According to r2SCAN meta-GGA, SrCo2AsP (I4mm, No. 107) has a quadrupole coupling size (Co) of 14.4 MHz, a highest NQR line (Co) of 3.00 MHz, a field gradient Vzz (As) of 1.12 ×10²¹ V/m², a field gradient's asymmetry (As) of 0.00, a quadrupole coupling size (As) of 8.40 MHz and a highest NQR line (As) of 4.20 MHz.
At the r2SCAN+U shifted to the HSE06 gap level, FeAu2ScO6 (C2/c) shows a theoretical onset above band gap of 0.45 eV, an onset of direct absorption at 10 per μm of 3.22 eV, a direct absorption at 589 nm of 0.00 per μm and an efficiency of an ideal solar cell 0.5 μm thick by direct absorption of 12.4 %.
According to r2SCAN+U, Tl2FeP2O6 (C2/m) has a hole mass (along b) of 4.0 m_e.
At the r2SCAN meta-GGA level, Cd2(PO4)(OH) (P-1, No. 2) shows an energy above hull of 9 meV/atom, a cohesive energy of 4.25 eV/atom and a density of 4.73 g/cm³.
According to r2SCAN+U+rVV10, MnHCO3 (P21/c, No. 14) has an electrons per atom (filled shells, Mn 3d) of 5.2, a band centre from the valence band top (filled shells, Mn 3d) of -2.42 eV, an electrons per atom (filled shells, H 1s) of 0.3, a band centre from the valence band top (filled shells, H 1s) of -6.98 eV, an electrons per atom (filled shells, C 2p) of 1.5 and a band centre from the valence band top (filled shells, C 2p) of -7.03 eV.
According to r2SCAN+U+rVV10, Rb2VI5Br (Fmm2, No. 42) has a mean Bader charge (Rb) of 0.85 e, a mean Bader charge (V) of 1.49 e, a mean Bader charge (I) of -0.52 e and a mean Bader charge (Br) of -0.57 e.
According to r2SCAN meta-GGA, Zr3TiBi2 (Immm) has a theoretical band gap of 0.00 eV.
According to HSE06 hybrid DFT, Ag2CO3 (P21/m) has a theoretical band gap of 1.88 eV. In the lab, it shows an optical gap of 2.36 eV (from a Tauc plot for an indirect gap, at an unstated temperature, by diffuse reflectance, on a powder).
At the r2SCAN meta-GGA level, Ti2VIr (P42/mmc, No. 131) shows a states at the Fermi level per eV per atom of its element (Ti 3d) of 0.78, a states at the Fermi level per eV per atom of its element (V 3d) of 0.84 and a states at the Fermi level per eV per atom of its element (Ir 5d) of 0.27.
At the r2SCAN meta-GGA level, RuAgZn (P4/nmm, No. 129) shows a states at the Fermi level per eV per atom of its element (Ru 4d) of 0.91, a states at the Fermi level per eV per atom of its element (Ag 4d) of 0.035 and a states at the Fermi level per eV per atom of its element (Zn 3d) of 0.014.
At the r2SCAN meta-GGA level, Sc5CoCu2 (Pbam) shows a net moment of 0.01 μB per atom.
At the r2SCAN+rVV10 level, Sr3Pd2Bi3 (Cmcm, No. 63) shows a resistivity times mean free path along worst axis of 57.6 ×10⁻¹⁶ Ω m².
At the r2SCAN meta-GGA level, Ba2ZnGa4Al3 (P-4m2) shows an elastic constant (C11) of 92.3 GPa, an elastic constant (C12) of 25.2 GPa, an elastic constant (C13) of 40.6 GPa, an elastic constant (C33) of 92.8 GPa, an elastic constant (C44) of 40.4 GPa and an elastic constant (C66) of 37.0 GPa.
At the r2SCAN+rVV10 level, La4GaTeS2 (P2/m, No. 10) shows a field gradient Vzz (Ga) of 7.12 ×10²¹ V/m², a field gradient's asymmetry (Ga) of 0.18, a quadrupole coupling size (Ga) of 29.5 MHz, a highest NQR line (Ga) of 14.8 MHz, a field gradient Vzz (Te) of 4.14 ×10²¹ V/m² and a field gradient's asymmetry (Te) of 0.65.
According to r2SCAN meta-GGA, V4GeC2 (Cmcm, No. 63) has an energy of formation of -0.55 eV per atom.
According to r2SCAN meta-GGA, Y3ZrO6 (R-3, No. 148) has an electron mass (in the ab plane) of 2.1 m_e and an electron mass (along c) of 1.8 m_e.
According to r2SCAN meta-GGA, Ba4AuZn3 (Pmm2, No. 25) has a mean Bader charge (Ba) of 1.03 e, a mean Bader charge (Au) of -1.47 e and a mean Bader charge (Zn) of -0.88 e.
According to r2SCAN meta-GGA, SrHg2In2 (I4/mmm, No. 139) has a nearest neighbours (Hg–Hg) of 2.78 Å, a nearest neighbours (Hg–In) of 2.93 Å and a nearest neighbours (Sr–Hg) of 3.56 Å.
At the r2SCAN meta-GGA level, the Mössbauer signal from 193Ir nuclei in Mg6IrIn2 (Immm, No. 71) shows an isomer shift against Ir metal (Ir) of 0.10 mm/s.
At the r2SCAN meta-GGA level, ScNiGe3 (Cmmm, No. 65) shows an absorption of a small sphere in water (400 to 700 nm) of 13 μm²/μm³ and an absorption of a small sphere in water (700 to 1350 nm) of 3.7 μm²/μm³.
According to r2SCAN meta-GGA, Ba4Zn3Si (Pmm2, No. 25) (remark: metallic, and in good metals electrons carry most of the heat) has a bulk over shear modulus of 2.39, a longitudinal sound speed of 2.82 km/s, a transverse sound speed of 1.46 km/s, a mean sound speed of 1.64 km/s, a Debye temperature of 151 K and a minimum lattice thermal conductivity of 0.31 W/(m K).
At the r2SCAN meta-GGA level, Sc2CoNi2 (Immm) shows a plasma frequency of 2.37 eV, a rms Fermi velocity of 2.38 ×10⁵ m/s, a resistivity times mean free path of 23.4 ×10⁻¹⁶ Ω m², a lowest plasma frequency of 1.59 eV, a highest plasma frequency of 3.30 eV and a resistivity times mean free path along best axis of 13.8 ×10⁻¹⁶ Ω m².
According to r2SCAN meta-GGA, Ir2Pd3 (R-3m) has a volume of 14.6 Å³ per atom.
According to r2SCAN meta-GGA, Cu3CrS4 (I-42m) has a unscreened plasma energy of free electrons of 2.07 eV, a least unscreened plasma energy over polarisations of 1.56 eV, a lowest plasmon of 19.51 eV, a sunlight absorbed by an opaque piece of 58 %, a daylight through a 10 nm film of 40 % and a width of hyperbolic range of 0.00 eV.